Mo$_3$S$_4$ in P2$_1$/m, monoclinic; r2SCAN meta-GGA; V/N: 17 A^3/atom; vs experiment: Mo3S4 (R-3): volume 18.99 Å³/atom (diffraction)
CsLu$_3$O$_5$ in Pmmm, orthorhombic; r²SCAN+rVV10; V/N: 16 A^3/atom
Na3TlBr4 in Pm-3m; r2SCAN meta-GGA; V/N: 30 A^3/atom
Li$_2$ThN$_2$ in P-3m1, trigonal; r2SCAN meta-GGA; V/N: 13 A^3/atom; vs experiment: Li2ThN2 (P-3): volume 13.11 Å³/atom (diffraction)
monoclinic RbLi₃SiO₄ in P2; r2SCAN meta-GGA; V/N: 15 A^3/atom
BaZrB$_2$O$_6$ in C2, monoclinic; r2SCAN meta-GGA; V/N: 11 A^3/atom; vs experiment: BaZrB2O6 (R3c): volume 13.07 Å³/atom (diffraction)
EuPd2Bi2 in P4/nmm; r²SCAN+rVV10; V/N: 25 A^3/atom
Cs$_4$Sb$_2$O$_5$ in Cm, monoclinic; r²SCAN+rVV10; V/N: 26 A^3/atom
K3AlF6 in Fm-3m; r²SCAN+rVV10; V/N: 15 A^3/atom
CrO2 in Pnma; r²SCAN+U; V/N: 10 A^3/atom; vs experiment: CrO2 (P42/mnm): volume 9.50 Å³/atom (diffraction)
Ra$_6$Sb$_2$Se$_3$ in C2/m, monoclinic; r2SCAN meta-GGA; V/N: 49 A^3/atom
AgF3 in R-3c; r2SCAN meta-GGA; V/N: 15 A^3/atom
Ba2OTe in P4/nmm; r2SCAN meta-GGA; V/N: 32 A^3/atom; vs experiment: volume 31.49 Å³/atom (200 K, diffraction)
potassium hexafluoroantimonate in Cmcm, orthorhombic; DFT (PBE); V/N: 27 A^3/atom
K$_3$W$_2$Mo$_2$O$_{12}$ in P4/mmm, tetragonal; r2SCAN meta-GGA; V/N: 12 A^3/atom
Mg$_3$As$_2$Cl$_{12}$ in P3, trigonal; r²SCAN+rVV10; V/N: 25 A^3/atom
GdCoIrSi$_2$ in I-4m2, tetragonal; r2SCAN meta-GGA; V/N: 16 A^3/atom
lead bismuth oxyiodide in P4/nmm, tetragonal; HSE06 hybrid DFT; V/N: 25 A^3/atom
Sr2PbZrO5 in Ima2; r2SCAN meta-GGA; V/N: 17 A^3/atom
BaPtSb in P-6m2, hexagonal; r2SCAN meta-GGA; V/N: 30 A^3/atom
AgAl$_3$Te$_5$ in P1, triclinic, no spin; r2SCAN meta-GGA; V/N: 32 A^3/atom
NaSbTe2 in R-3m; r2SCAN meta-GGA; V/N: 32 A^3/atom
KAlTiO$_4$ in P6$_3$, hexagonal; r2SCAN meta-GGA; V/N: 16 A^3/atom
(PCl4)(ICl2) in P-421m; r²SCAN+D4; V/N: 31 A^3/atom